## Al₂Ga₃P₃Sb₂ (Imm2)
r2SCAN+D3(BJ) results
remark: doubtful
static dielectric constant: 12.2

## Rb2AlH5 (P4/mmm)
r2SCAN meta-GGA results
static dielectric constant: 6.9

## cesium silver bismuth chloride double perovskite
r2SCAN+D3(BJ)-ATM results
static dielectric constant: 10.5

## Sr5MgSe5S (Cm)
DFT (PBEsol) results
static dielectric constant: 17.0

## InScK₂Cl₆ (R-3)
DFT (PBEsol) results
static dielectric constant: 11.4

## V₆Pb₂BaO₁₈ (C2)
DFT (PBEsol) results
static dielectric constant: 17.7

## B₂Al₄P₃As₃ (P3m1)
r2SCAN meta-GGA results
remark: doubtful
static dielectric constant: 10.4

## PoGa₂Se₄ (I4/m)
DFT (PBEsol) results
static dielectric constant: 16.3

## HgRb₂GeSe₄ (I-42m)
DFT (PBEsol) results
static dielectric constant: 10.4

## InBa₂KBr₆ (R3)
r2SCAN meta-GGA results
static dielectric constant: 8.2

## MgSiN2 (Cm)
DFT (PBEsol) results
static dielectric constant: 8.9
experiment: MgSiN2 (Pna21): static permittivity 9.5 (powder)

## HgCdMg₂Se₄ (I-4)
r2SCAN meta-GGA results
static dielectric constant: 10.2

## Al₃Ga₅N₈ (P3m1)
DFT (PBEsol) results
static dielectric constant: 9.7

## Ga₂AgLiS₄ (I-42m)
r2SCAN meta-GGA results
static dielectric constant: 8.2

## AcCsSe₂ (R-3m)
DFT (PBEsol) results
static dielectric constant: 12.1

## alpha-quartz GeO2 (P3121), +1.6% uniaxial strain along [1-100], other dimensions held
r2SCAN meta-GGA results
static dielectric constant: 5.9
experiment: unstrained GeO2 (phase not stated): static permittivity 7.44 (in the basal plane, 298 K, infrared)